Calculated properties

As measured, CsI3 (Pnma) has a band gap of 1.79 eV (single crystal). We ran hybrid DFT (HSE06) on CsI3 [No. 166] and found that its theoretical minimum vertical band gap is 3.155 eV and its hole conductivity effective mass (directional harmonic mean) is 1.679 mₑ.
When Ga3InSb3As [No. 160] (-2% strain applied along the [11-20] axis) is calculated with hybrid DFT (HSE06), the theoretical minimum vertical band gap is 0.494 eV.
We ran B1WC on InAuGeS4 [No. 82] (in the unit cell of AgInGeS4) and found that its theoretical minimum vertical band gap is 2.070 eV.
We ran mBJ on LuTiNO2 [Imma] and found that its theoretical minimum vertical band gap is 1.110 eV.
When InGe3O6H3 [No. 160] is calculated with B3LYP, the theoretical minimum vertical band gap is 3.988 eV.
We ran HSE06+D3(BJ) on C7H13Cl2N [No. 19] (pressurized to 1 GPa) (remark: doubtful: the cell isn't fully relaxed) and found that its theoretical minimum vertical band gap is 6.616 eV.
When Mg2HgS2Te [Cmc21] is calculated with GLLB-SC, the theoretical minimum vertical band gap is 3.053 eV.
We ran HSE06+D3(BJ) on C10H2I2O2S2 [No. 14] (pressurized to 3 GPa) and found that its theoretical minimum vertical band gap is 1.143 eV and its hole conductivity effective mass (directional harmonic mean) is 0.954 mₑ.
We ran evGW0@r2SCAN on AuCdF5 [No. 2] ((001) biaxial strain, ε∥ = -2.25%, ε⊥ = 0) and found that its theoretical minimum vertical band gap is 6.879 eV.
When In2SeS [No. 11] is calculated with HSE06+D3(BJ), the theoretical minimum vertical band gap is 1.398 eV and the hole conductivity effective mass (directional harmonic mean) is 0.322 mₑ.
When SeO2 [Pmc21] (+2% biaxial strain in the (010) plane, other dimensions held) is calculated with HSE06+D3, the theoretical minimum vertical band gap is 5.312 eV, the median optical transition energy is 9.088 eV, the elastic strain energy is 2.187 meV per atom and the average in-plane stress (tensile positive) is 1.522 GPa.
We ran DFT-LDA on SnCa2Sr4GeSe8 [No. 12] (sheared by +3.6% between the [001] and [010] axes) and found that its theoretical minimum vertical band gap is 1.699 eV.
In experiments on unstrained In2O3 (Ia-3), the band gap is 2.7 eV. We ran hybrid DFT (HSE06) on In2O3 [C2/m] (-1.5% biaxial strain in the (001) plane) and found that its theoretical minimum vertical band gap is 2.263 eV.
We ran hybrid DFT (HSE06) on V2CdO6 [No. 38] and found that its theoretical minimum vertical band gap is 3.422 eV.
We ran HSE03 on TiZr3Ba4O12 [No. 123] (pressurized to 8 GPa) and found that its theoretical minimum vertical band gap is 3.214 eV.
We ran HSE12s on SnTi2S3Se3 [No. 156] (in the unit cell of Hf2SnS3Se3) and found that its theoretical minimum vertical band gap is 0.917 eV.
When Cu2MgGeSe4 [No. 82] (in the unit cell of MgCu2SnSe4) is calculated with hybrid DFT (HSE06), the theoretical minimum vertical band gap is 1.103 eV.
When Mg2Hg3Zn2Te7 [R3m] (-2.25% biaxial strain in the (10-10) plane) is calculated with hybrid DFT (HSE06), the theoretical minimum vertical band gap is 0.909 eV.
We ran evGW0@r2SCAN on ZnHg2Cd2Se3S2 [No. 8] (biaxial ε∥ = +1%, (100) plane) and found that its theoretical minimum vertical band gap is 0.859 eV.
When PF3 [No. 40] (pressurized to 8 GPa) is calculated with GW (G0W0@r2SCAN), the theoretical minimum vertical band gap is 9.723 eV.
When C14H6Mn2O6 [No. 2] (pressurized to 3 GPa) is calculated with r2SCAN+rVV10, the theoretical minimum vertical band gap is 2.758 eV.
When Cd2SnPbP3As [P1] is calculated with DFT (r2SCAN) (remark: doubtful: the gap is so narrow that the bands may be crossed or inverted), the theoretical minimum vertical band gap is 0.057 eV.
We ran r2SCANh on Ge6Se5Te [No. 12] (pressurized to 2 GPa) and found that its theoretical minimum vertical band gap is 0.262 eV.
When La3AsS3 [No. 11] is calculated with hybrid DFT (HSE06), the theoretical minimum vertical band gap is 0.806 eV.